Calculated properties

Crystal	Symmetry	System	experiment	Method	Remark	Result
orthorhombic Nb3Ta3As2P4	#25	2 + 2 superlattice	-	DFT (PBE)	-	formation energy from the elements -0.86 eV per atom
InGaSeS	Pm	1 + 1 superlattice	-	PET-OMAD-S (machine-learned potential)	-	Debye temperature from elastic wave velocities 224.9 K
trigonal MoWSe2S2	#156	4 + 4 superlattice	-	DFT (LDA)	-	V/N 18.1 A^3/atom
hexagonal close-packed palladium	-	-	Pd (cubic, Fm-3m): density 12 g/cm³ (293 K)	DFT (PBE)	-	mass density 11.45 g/cm3; ⟨dNN⟩ 2.774 Å; lattice parameter a 2.774 Å; lattice constant c 4.630 Å; avg. distance from Pd to its 12 NNs 2.795 Å
MoGeSi	Cmcm	-	-	DFT (LDA)	-	density of states within about 0.4 eV of the Fermi energy 0.176 states/eV per atom
hexagonal MoSeTe	#187	-	-	optB88-vdW	doubtful: it includes the strain energy of another functional's geometry	formation energy from the elements -0.34 eV per atom
hexagonal Re6WMo	#187	2 + 2 superlattice	-	DFT (PBEsol)	-	V/N 14.8 A^3/atom
TiGaAl2Sb2As2	Pmm2	4 + 4 superlattice	-	PET-OMat-S (machine-learned potential)	-	formation energy from the elements -0.17 eV per atom
trigonal GaIn3Te2S2	#156	-	-	MACE-MPA-0+D3(BJ) (machine-learned potential)	-	C44 6.00 GPa; highest Gamma-point phonon wavenumber of the calculated cell 261.8 cm⁻¹; Hill-averaged Poisson ratio 0.311
tetragonal SiGe	#119	3 + 3 superlattice	-	Tersoff (force field)	-	V/N 21.3 A^3/atom
tetragonal Pb2Sn2Se2TeS	#123	1 + 1 superlattice	-	MS2	-	calculated energy band gap 0.16 eV
monoclinic Sn2Zr2S4SeTe3	#8	1 + 1 superlattice	-	PW91	-	density of states within about 0.4 eV of the Fermi energy 0.266 states/eV per atom
marcasite-type OsP2	Pnnm	-	volume 14.45 Å³/atom (120 K, diffraction)	PET-OMat-S (machine-learned potential)	-	V/N 15.0 A^3/atom
PtNiGe2	Pmn21	-	-	DFT (PBE)	-	formation energy from the elements -0.38 eV per atom
FeB-type titanium monosilicide	-	-	band gap 0 eV (metallic, no gap)	WC	-	calculated energy band gap 0.00 eV
TiSeTe	P3m1	-	-	DFT (r2SCAN)	-	calculated energy band gap 0.00 eV